| Crystal | Space group | Theory | Volume [Å³/atom] | measured |
|---|---|---|---|---|
| ScLaO3 | R-3 | GGA-PBEsol | 14.1 | ScLaO3 (Pnma): volume 13.31 Å³/atom (diffraction) |
| BaIn2O4 | R-3m | GGA-PBEsol | 17.1 | BaIn2O4 (P21/c): volume 14.68 Å³/atom (diffraction) |
| Li3Cu4 | C2/m | GGA-PBEsol | 12.0 | - |
| AlB3As4 | R3m | r2SCAN meta-GGA | 15.8 | - |
| In3Zn6Y2LaMg3 | C2 | r2SCAN meta-GGA | 21.4 | - |
| PtSnO4 | C2/m | r²SCAN+D3(BJ) | 12.1 | - |
| Cd2STe | Pmn21 | HSE06 hybrid DFT | 30.0 | - |
| YFrO2 | P63/mmc | HSE06 hybrid DFT | 19.1 | - |
| AlCo2Ge2 | C2/m | r2SCAN meta-GGA | 13.2 | - |
| Ga2InTeSe2 | Cm | r²SCAN+D3(BJ) | 28.2 | - |
| Mg4Co3IrSn4 | I-42m | MACE-MPA-0 (machine-learned potential) | 18.7 | - |
| YNb2Ge2 | Fmmm | r2SCAN meta-GGA | 19.5 | - |